First-principles data

- Ce2 Ni2 Zn1 (Immm): r2SCAN volume 19 Å3/atom
- Cd2 Ge1 S4 (I4̄2m): HSE06 volume 26 Å3/atom
- Ge1 Mg1 Ni1 O4 (Imma): r2SCAN+U volume 10 Å3/atom
- Ag2InAlO4 (P-3m1): r2SCAN volume 13 Å3/atom
- ordered ZnTe₀.₂Se₀.₈ (R3m): r2SCAN+rVV10 volume 24 Å3/atom
- Hf3 O8 Sn1 (I4̄2m): r2SCAN volume 11 Å3/atom
- In2TeS5 (P1): r2SCAN volume 29 Å3/atom
- LuPt2Si2 (I4/mmm): r2SCAN volume 17 Å3/atom; vs lab value: volume 16.67 Å³/atom (diffraction)
- Cu2 Mg1 S1 Se3 Si1 (Cm): r2SCAN volume 21 Å3/atom
- V6O13 (C2/m): r2SCAN+U+rVV10 volume 11 Å3/atom; vs lab value: volume 11.49 Å³/atom (diffraction)
- KSbO3-type Bi₃Ru₃O₁₁: r2SCAN volume 12 Å3/atom; vs lab value: volume 11.84 Å³/atom (diffraction)
- LiZrS2 (R3m): r2SCAN volume 18 Å3/atom
- hexagonal PdTe: r2SCAN volume 22 Å3/atom; vs lab value: volume 21.17 Å³/atom (diffraction)
- ordered Mg₀.₁₂₅Zn₁.₈₇₅NbN₃ (P1): r2SCANh volume 13 Å3/atom
- Ag2 O4 Te1 (C2/c): r2SCAN volume 14 Å3/atom
- Sr3TeO6 (P21/c): r2SCAN volume 15 Å3/atom; vs lab value: Sr3TeO6 (P-1): volume 14.36 Å³/atom (296 K, diffraction)
- Ca23Ge4TeO32 (Amm2): r2SCAN volume 14 Å3/atom
- Bi1 Pd6 Zr1 (Fm3̄m): r2SCAN volume 17 Å3/atom
- Mg2Si2As3P (C2): r2SCAN volume 23 Å3/atom
- Fe1 Ni12 Ti3 (P6̄m2): r2SCAN volume 11 Å3/atom
- Ir1 Sr3 (Pnma): optB86b-vdW volume 34 Å3/atom
- Cd1 Li1 Na1 O2 (P3m1): r2SCAN volume 12 Å3/atom
- B1 Cr1 F5 (C2/c): r2SCAN+U volume 14 Å3/atom
- Cs4SCl2 (I41/amd): r2SCAN+rVV10 volume 43 Å3/atom